MnNbP2 [P-3m1]
functional: AM05
magnetic moment: 0.40 μB per atom

PbHg3SeTe3 [P4/mmm]
functional: MACE-MPA-0 (machine-learned potential)
volume: 30.1 Å³ per atom

CuAl2O4 spinel
functional: PBE
calculated band gap: 0.00 eV

Sr2ZrNbO6 [P4/mmm], pressure: 6 GPa
functional: PET-MAD-S 1.6 (machine-learned potential)
volume: 13.3 Å³ per atom

TiSnS4, 2D sheet
functional: HSE06
calculated smallest direct gap: 1.545 eV

ordered Ge1.5Si1.5N4 [Pm], under biaxial strain of +1.5% in the (100) plane
functional: PBEsol
electron effective mass: 0.36 electron masses

CuGaO2 [R3m], under biaxial strain of +1.5% in the (0001) plane
functional: PBEsol
strain normal to the (0001) plane: -1.661 %

CaSnO3 [R-3]
functional: PBEsol
volume: 13.3 Å³ per atom
measured: volume = 13.29 Å³/atom (diffraction)

CaCu3Sn4O12 [Im-3], on the lattice of CaCu3Ru4O12
functional: PBE
largest spin moment on one atom: 0.593 μB

cubic BaSnO3 [Pm-3m]
functional: SCAN
volume: 14.2 Å³ per atom
measured: volume = 13.87 Å³/atom (diffraction)

ordered AlTe0.5Se0.5 [P6_3mc]
functional: rev-vdW-DF2
electron effective mass: 0.43 electron masses

InAl7N8 [P3m1], -2% biaxial strain in the (10-10) plane
functional: PBEsol
hole mass (harmonic mean over directions): 0.811 m_e
mean in-plane stress, positive in tension: -7.726 GPa

AuMn [Pm-3m]
functional: MS2
remark: not the ground state
density of states at the Fermi level: 0.459 states/eV per atom
mean Fermi velocity: 8.486 10⁵ m/s
spin polarisation near the Fermi level: -35.69 %
largest spin moment on one atom: 4.095 μB
measured: AuMn (body-centred tetragonal, c/a < 1, P4/mmm): ordered moment = 4.2 μB (for Mn)

Hf2ZrTiO8 [Pmm2]
functional: PET-OMat-S (machine-learned potential)
volume: 11.1 Å³ per atom

SnSi5C3Ge3 [Pm]
functional: PBE
calculated band gap: 0.00 eV

WReS4, 2D sheet
functional: PBEsol
work function: 4.39 eV

Ag3In [P-3m1], under biaxial strain of -1.2% in the (0001) plane
functional: PBEsol
volume: 17.9 Å³ per atom
measured: unstrained Ag3In (Pm-3m): volume = 17.79 Å³/atom (diffraction)

CaPbSn2O6 [P4mm]
functional: SevenNet-l3i5 (machine-learned potential)
lowest optical phonon at the zone centre (negative if imaginary): -42.10 cm⁻¹

ZnGeO2 [C2/m], at 3 GPa
functional: HSE06@PBE
calculated band gap: 2.51 eV

Sb2Se2Te [R-3m]
functional: LDA
volume: 26.8 Å³ per atom
measured: Sb2Se2Te (R3m): volume = 28.79 Å³/atom (diffraction)

As3AlB2N6 [Amm2]
functional: rev-vdW-DF2
density: 4.204 g/cm³
mean distance to the nearest neighbour: 1.658 Å
lattice constant a: 5.482 Å
lattice constant b: 2.833 Å
lattice constant c: 18.18 Å
mean distance from the As site to its 3 nearest neighbours: 2.067 Å

NaInTe2 [I4/mcm]
functional: PBEsol
calculated band gap: 0.53 eV

rock-salt NbC [Fm-3m]
functional: rev-vdW-DF2
volume: 11.2 Å³ per atom
measured: volume = 11.16 Å³/atom (diffraction)

WMoS2Se2 [P-6m2]
functional: GW (G₀W₀@PBE)
remark: doubtful
calculated band gap: 1.54 eV
measured: WMoS2Se2 (alloy, P63/mmc): optical gap = 1.74 eV (nanostructure, UV-Vis absorbance)